Cu2CdS2 in I4/mmm, #139 was studied in DFT (r2SCAN) (remark: doubtful), where its density equals 6.076 g/cm^3. Within DFT (r2SCAN), rock-salt MgS in Fm-3m is found to have a m_e* of 0.35 m₀. body-centered cubic V was studied in MS2, where its K_0 equals 216 GPa. Experimentally, it has a bulk modulus of 158 GPa. Within GW (G₀W₀@LDA), GaYN2 in P-4m2, #115 (at p = 5 GPa) is found to have a theoretical E_g (direct) of 2.792 eV. Within PET-OMat-S (machine-learned potential), GaScN2 in P3m1, #156 (+3% biaxial (0001) strain at constant perpendicular cell length) is found to have an E_strained − E_unstrained of 23.58 meV/atom and an average in-plane stress (tensile positive) of 8.904 GPa. CSi5 in I-4m2 was studied in DFT (PBEsol), where its polycrystalline shear modulus in the Voigt-Reuss-Hill approximation equals 69.25 GPa, its VRH-averaged elastic modulus E equals 172.9 GPa, its single-crystal elastic constant C11 equals 197.3 GPa, its single-crystal elastic constant C12 equals 63.44 GPa, its single-crystal elastic constant C13 equals 77.28 GPa and its single-crystal elastic constant C33 equals 200.1 GPa. Al2CuAg in R3m, #160 was studied in EAM (force field) (remark: doubtful: it relaxed to a cell whose proportions differ from the given one's by over 8%), where its K_0 equals 110 GPa. TaN in P-62m was studied in DFT (PBEsol), where its ρ × λ parallel to the c axis equals 36.63 10⁻¹⁶ Ω m². zinc blende ZnS in F-43m, #216 (at p = 1.5 GPa) was studied in GW (G₀W₀@PBE), where its theoretical E_g (direct) equals 3.453 eV. In the lab, ZnS (sphalerite, F-43m) at ambient pressure shows a band gap of 3.67 eV. Within DFT (PBEsol), hexagonal close-packed Ti (under biaxial strain of -1.5% in the (0001) plane) is found to have a lattice strain Δd/d_0 of the (0001) planes of 1.260 %. α-quartz SiO2 in P3121, #152 was studied in rigid-ion Morse (force field), where its relative energy (rutile phase = 0) equals -258.9 meV/atom. Within DFT (PBEsol), w-BN in P63mc, #186 (under biaxial strain of +2% in the (10-10) plane) (remark: without LO-TO splitting) is found to have a highest Γ-point phonon frequency of 1092 cm⁻¹. In experiments on unstrained BN (hexagonal, AA' stacking, P63/mmc), the highest zone-centre phonon is 1367 cm⁻¹ (infrared spectroscopy). InGaN2 in R3m (+1% uniaxial strain along [0001]) was studied in PBE+D3, where its E_strained − E_unstrained equals 1.012 meV/atom and its tension-positive uniaxial stress equals 2.613 GPa. NiYSb in F-43m, #216 (under biaxial strain of +1.2% in the (001) plane) was studied in DFT (PBE), where its theoretical energy gap equals 0.2 eV. Within DFT (r2SCAN), α-Ga is found to have an electron-phonon resistivity at 300 K of 14 micro-ohm cm. As measured, it has a resistivity of 13.6 μΩ cm (orthorhombic). Within PET-OMAD-S+D3(BJ) (machine-learned potential), BAl2AsSb2 in I-4m2, #119 is found to have a single-crystal elastic constant C44 of 46.88 GPa, a ν (Hill average) of 0.287, a theoretical Vickers hardness (H_v, empirical model) of 5.399 GPa, a polycrystalline P-wave velocity of 5.029 km/s, a transverse sound velocity v_t of the polycrystalline aggregate of 2.750 km/s and a Debye characteristic temperature from elastic data of 323.7 K. VTa2B6 in R-3m, #166 was studied in DFT (PBE), where its volume per atom equals 9 Å³ per atom. Within DFT (PBE), BaCa3S4 in Pm-3m is found to have an E_form of -2.1 eV per atom. GaInCu2Te4 in I-4, #82 was studied in PET-OMAD-S (machine-learned potential), where its K_0 equals 50 GPa. Within DFT (PBEsol), AlGaSb2 in P-4m2, #115 is found to have a m_e* of 0.11 m₀. TiZr2C3 in I4/mmm, #139 was studied in DFT-LDA, where its E_form equals -0.9 eV per atom. B32 InNa (under biaxial strain of -1.2% in the (001) plane) was studied in DFT (PBE), where its N(E) within ~0.2 eV of E_F equals 0.249 states/eV per atom, its avg. Fermi velocity v_F equals 7.367 10⁵ m/s, its E_strained − E_unstrained equals 0.609 meV/atom and its average in-plane stress (tensile positive) equals -0.268 GPa. Pt in Fm-3m was studied in DFT-LDA (remark: doubtful), where its N(E) within ~0.4 eV of E_F equals 1.467 states/eV per atom. MoVN in I41md, #109 was studied in DFT (PBEsol), where its density equals 8.138 g/cm^3, its mean nearest-neighbour distance equals 2.006 Å, its lattice parameter a equals 4.123 Å, its length of lattice vector c equals 7.727 Å and its average V-site bond length (3 nearest neighbors) equals 2.034 Å.